HfFeBC [P4/nmm], +4.5% biaxial strain in the (001) plane | r²SCAN (remark: not the ground state) | magnetization M 0.42 μB/atom
Hf3S5Se [Cm, #8] | r²SCAN | hole effective mass (harmonic mean over directions) 0.350 m0
Ti2Cr2N3 (titanium chromium nitride) [I4/mmm, #139], shear strain of +6.75% between the [110] and [001] directions | MS-PBEl | theoretical bandgap energy 0.00 eV
Ni-Ag-Sn compound Ni2AgSn [Ama2, #40], at a pressure of 4 GPa | TM | theoretical bandgap energy 0.00 eV
HfZrTaTe6 [Cm] | r2SCAN+D3(BJ) | volume 29.3 Å³ per atom
Ti-Nb-Ga compound TiNb2Ga3 [Cmmm, #65], same cell size and shape as TiV2Ga3 | MACE-MPA-0 (machine-learned potential) | bulk modulus B 241 GPa
Pb2ZnSnTe4 (lead zinc tin telluride) [P4/mmm, #123], at a pressure of 0.5 GPa | PET-MAD-S 1.6 (machine-learned potential) | volume 31.5 Å³ per atom
CaSn2S3 (calcium tin sulfide) [P-3m1, #164], at a pressure of 4.5 GPa | HSE | volume 22.9 Å³ per atom
TaMo2N3 (tantalum molybdenum nitride) [R32, #155] | r²SCAN | ρ 11.12 g/cc | nearest-neighbor distance averaged over all atoms 2.188 Å | lattice parameter a 5.015 Å | c 8.531 Å | average of the 6 shortest interatomic distances from the Mo site 2.199 Å
WAs (tungsten arsenide) [P6_3/mmc, #194] | MACE-MPA-0 (machine-learned potential) (remark: doubtful: it relaxed to a cell whose proportions differ from the given one's by over 8%) | volume 16.1 Å³ per atom
UAu2 [P6/mmm] | PET-OMat-S (machine-learned potential) (remark: not the ground state) | formation energy per atom -0.32 eV per atom
ordered TaW0.5Mo0.5Se4 [P-6m2, #187], uniaxially strained by -1.6% along [11-20] | r2SCAN+D3(BJ) | volume 21.1 Å³ per atom
Cd6S2SeTe3 [Cm, #8], biaxially strained by -2% in the (001) plane | r²SCAN | maximum distance from Te to its first-shell neighbors 2.875 Å | (001) out-of-plane strain 2.559 %
MnPtSe3S [Pm, #6], parallel spin configuration | optB86b-vdW | magnetization M 0.46 μB/atom
BaCeAuTe3 (barium cerium gold telluride) [Cmcm, #63] | SevenNet-0 (machine-learned potential) | formation energy per atom -1.29 eV per atom
SrZrWO6 [P312] | PET-OMat-S (machine-learned potential) | C44 32.40 GPa | Hill-averaged Poisson ratio 0.304 | longitudinal sound speed in the polycrystalline material 5.080 km/s | isotropic aggregate V_S 2.694 km/s | Θ_D (elastic) 361.9 K
zircon-type gadolinium orthovanadate, uniaxially strained by -0.8% along [001] | GGA-PBEsol | mean transverse strain ε_trans 0.249 %
T1-phase NaNbO3 [Cmcm] | HSE | theoretical minimum direct energy gap 3.089 eV [experiment: NaNbO3 (Pbcm): smallest direct gap = 4.45 eV (295 K, spectroscopic ellipsometry)]
palladium monotelluride (PdTe) [P6_3mc, #186] | GGA-PBEsol (remark: doubtful) | mean Fermi velocity ⟨v_F⟩ 5.453 10⁵ m/s
Zn7S2Se2Te3 [C2/m, #12] | r²SCAN | volume 20.4 Å³ per atom
Cu-In-Sn compound CuInSn [F-43m, #216] | GGA-PBEsol | bulk modulus B 73 GPa
MgMn4S3Se2 [R3m] | r²SCAN (remark: not the ground state) | C44 14.11 GPa | largest atomic spin magnetic moment 4.531 μ_B | Hill-averaged Poisson ratio 0.372 | longitudinal sound speed in the polycrystalline material 4.861 km/s | isotropic aggregate V_S 2.191 km/s | Θ_D (elastic) 255.7 K
CdZnGe2As4 [I-4] | TPSSh | theoretical bandgap energy 0.57 eV
TiWMn [I4mm], +2% biaxial strain in the (110) plane | r²SCAN | electronic density of states near the Fermi level (within about 0.2 eV) 0.394 states/eV per atom | mean Fermi velocity ⟨v_F⟩ 5.315 10⁵ m/s | E(ε) − E(0) 12.39 meV per atom | mean in-plane stress σ_∥ (positive = tensile) 6.959 GPa